DFT results

When unstrained ZrO2 (P21/c) is measured, the band gap is 5.5 eV. DFT-HSE06 gives orthorhombic-I ZrO2 in Pbca (-1.6% biaxial strain in the (001) plane) a theoretical band gap of 5.5 eV. DFT-HSE06 gives a 2D slab of TiHf$_3$Se$_8$ a theoretical band gap of 0.9 eV. GFN1-xTB (tight binding) predicts that monoclinic SbB$_3$P$_3$As in Cm (keeping the AlB$_3$P$_3$As lattice) has a theoretical band gap of 0.0 eV. DFT-r2SCAN predicts that orthorhombic HgCd$_3$S$_4$ in Amm2 ((010) plane strained biaxially by +1.5%) has a theoretical band gap of 1.0 eV.